First-principles data

Calculations on CuK$_{4}$RbSb$_{2}$ (space group R-3m, No. 166) with HSE06 hybrid DFT (remark: doubtful: the differences between the cells may be largely numerical noise or rounding) yield a bulk modulus of 19 GPa.

Calculations on LiAlSe2 (space group Pmm2) with DSH yield an absorption edge at α = 10 μm⁻¹ of 5.504 eV, a reflectivity at 589 nm of 13.41 %, a refractive index at a wavelength of 589 nm of 2.156, a k (589 nm) of 0.000, a refractive index at a wavelength of 193 nm of 3.442 and a k (193 nm) of 1.020.

With r2SCAN+D3(BJ), we obtain for Mo$_{3}$NbS$_{8}$ (space group Imm2, No. 44) an atomic volume of 18.2 Å³ per atom.

Calculations on S$_{8}$TaTiZr$_{2}$ (space group P-3m1, No. 164) with r2SCAN+D3(BJ) yield a DOS within ~0.4 eV of E$_{F}$ of 0.305 states/eV per atom.

Calculations on CaFeO$_{6}$Sc$_{2}$ (space group R-3, No. 148) with CHGNet 0.3.0 (machine-learned potential) yield an atomic volume of 12.7 Å³ per atom.

With DFT-LDA, we obtain for F$_{6}$HfMn (space group Fm-3m, No. 225) (noncoplanar tetrahedral spin state) a total magnetic moment per atom of 0.00 μ_B/atom.

With r2SCAN+rVV10, we obtain for Mn$_{2}$NiPdPt$_{2}$Ru$_{2}$ (space group C2/m, No. 12) (lattice parameters set to Fe$_{2}$Pt$_{2}$PdMn$_{2}$Ni values) (remark: doubtful) a total magnetic moment per atom of 0.52 μ_B/atom.

With vdW-DF2, we obtain for InNi$_{3}$Pd$_{3}$Sn (space group Pm, No. 6) (biaxially strained by -1% in the (010) plane) a DOS within ~0.2 eV of E$_{F}$ of 0.750 states/eV per atom.

Calculations on Al$_{2}$C$_{6}$Cl$_{10}$N$_{2}$S$_{4}$ (space group P-1, No. 2) with r2SCAN+D3(BJ) (remark: doubtful) yield an electron effective mass of 2.12 m₀.

With r2SCAN meta-GGA, we obtain for BaRh3Zn2 (space group P6/mmm) (-3.6% biaxial strain in the (0001) plane) an out-of-plane strain ε$_{⊥}$ for the (0001) orientation of 2.778 %.

With r2SCAN meta-GGA, we obtain for BPd$_{2}$ (space group Pnnm, No. 58) (external pressure of 4 GPa) a unit cell dimension a of 4.682 Å, a lattice parameter b of 5.113 Å, a cell parameter along the c axis of 3.127 Å, a mass per unit volume of 9.923 g/cc and an average nearest-neighbor distance of 2.102 Å. In experiments on BPd2 (Pnnm), a = 4.692, b = 5.127, c = 3.11 Å (diffraction, on the paper's own axes). In experiments on BPd2 (orthorhombic, Pnnm) at ambient pressure, the density is 9.93 g/cm³ (theoretical density from lattice).

With MACE-MPA-0 (machine-learned potential), we obtain for Al$_{2}$Rb$_{2}$SSe$_{3}$ (space group P1, No. 1) (external pressure of 3 GPa) an atomic volume of 27.7 Å³ per atom.

With GGA-PBEsol, we obtain for La$_{3}$RuSi (space group Pm-3m, No. 221) a Hill-averaged Poisson ratio of 0.308, a longitudinal sound speed in the polycrystalline material of 3.994 km/s, a S-wave velocity of the polycrystalline material of 2.102 km/s and a Debye temperature from elastic constants of 225.6 K.

Calculations on Cl$_{2}$FSn (space group I4/mmm, No. 139) with B1WC yield a calculated direct band gap of 3.288 eV.

With revPBE0, we obtain for ZnS (space group P63mc) a calculated direct band gap of 4.133 eV. In the lab, ZnS (sphalerite, F-43m) shows a band gap of 3.6 eV (at Γ).

Calculations on Hg$_{4}$Te$_{5}$Zn (space group R-3m, No. 166) with GGA-PBEsol yield an atomic volume of 26.3 Å³ per atom.

With HISS, we obtain for RuTa$_{7}$ (space group I4/mmm, No. 139) a calculated band gap of 0.00 eV.

Calculations on Heusler MnNi2Sb (space group Fm-3m) with r2SCAN meta-GGA yield a DOS within ~0.2 eV of E$_{F}$ of 0.479 states/eV per atom, a mean Fermi velocity ⟨v$_{F}$⟩ of 4.951 10⁵ m/s, a spin polarization around the Fermi energy of -15.06 % and a largest atomic spin magnetic moment of 3.849 Bohr magnetons.

Calculations on O$_{6}$Pd$_{3}$Zn (space group Cmmm, No. 65) (-1.5% strain applied along the [010] axis) with r2SCAN meta-GGA yield an atomic volume of 11.0 Å³ per atom.

With HSE06 hybrid DFT, we obtain for Cs$_{2}$MgPb (space group Cmcm, No. 63) a calculated direct band gap of 0.364 eV.

With GGA-PBEsol, we obtain for GeMnO$_{3}$ ilmenite a largest atomic spin magnetic moment of 4.279 Bohr magnetons. Experimentally, it has an ordered moment of 4.6 μB (for Mn, 4.2 K, time-of-flight neutron powder diffraction).

Calculations on Ag$_{3}$Bi$_{2}$Cu$_{3}$Sn$_{2}$ (space group Pm, No. 6) with PET-OMat-S (machine-learned potential) yield an atomic volume of 20.6 Å³ per atom.

Calculations on Mo2ZnO4 (space group Fd-3m) (+0.75% uniaxial strain along [110]) with PET-MAD-S 1.6 (machine-learned potential) yield a strain-induced change in total energy of 0.100 meV per atom and a uniaxial stress σ (positive in tension) of 0.347 GPa.

With PBEsol+DMFT, we obtain for MnNaO$_{2}$ (space group P2/c, No. 13) (-1.5% strain applied along the [001] axis) a largest local d moment surviving at long times in the paramagnet of 3.887 Bohr magnetons and a max. instantaneous d moment of 3.966 Bohr magnetons.

With r2SCAN meta-GGA, we obtain for Ca2Co2SiN (space group Immm) (-1.5% biaxial strain in the (010) plane) a unit cell dimension a of 3.675 Å, a lattice parameter b of 6.062 Å, a cell parameter along the c axis of 8.668 Å, a mass per unit volume of 4.129 g/cc, an average nearest-neighbor distance of 2.070 Å and a shortest bond length from Si to its first coordination sphere of 2.239 Å.

Calculations on C13H6Cl2N3O2 (space group P21/c) (-1.5% biaxial strain in the (001) plane) with r2SCAN+D3(BJ) yield an atomic volume of 11.6 Å³ per atom. In experiments on unstrained C13H6Cl2N3O2 (P21/c), the volume is 12.42 Å³/atom (293 K, diffraction).

With rev-vdW-DF2, we obtain for β-OPb (space group Pbcm, No. 57) a bulk modulus of 25 GPa. When it is measured, the bulk modulus is 23 GPa (massicot, isothermal).

With DFT-LDA, we obtain for AsNi$_{5}$V (space group P4/mmm, No. 123) a C$_{13}$ of 188.8 GPa, a C$_{33}$ of 265.2 GPa, a C$_{44}$ of 80.53 GPa, a largest atomic spin magnetic moment of 0.282 Bohr magnetons, a Hill-averaged Poisson ratio of 0.362 and a longitudinal sound speed in the polycrystalline material of 5.910 km/s.

Calculations on AlCu$_{4}$Ti$_{5}$ (space group P4/mmm, No. 123) with r2SCAN+rVV10 yield a DOS within ~0.2 eV of E$_{F}$ of 1.161 states/eV per atom.

With WC, we obtain for Ge$_{2}$Ni$_{2}$Yb (space group I4/mmm, No. 139) (+1.5% strain applied along the [001] axis) a DOS within ~0.2 eV of E$_{F}$ of 1.478 states/eV per atom.

With WC, we obtain for Ni$_{2}$Se$_{3}$ (space group R-3, No. 148) (biaxially strained by -1% in the (0001) plane) a DOS within ~0.2 eV of E$_{F}$ of 0.610 states/eV per atom.

Calculations on As$_{2}$CaNi$_{2}$ (space group P4/nmm, No. 129) with r2SCAN meta-GGA (remark: doubtful: the k-mesh, or the interpolation on it, may be too coarse) yield a DOS within ~0.2 eV of E$_{F}$ of 0.592 states/eV per atom.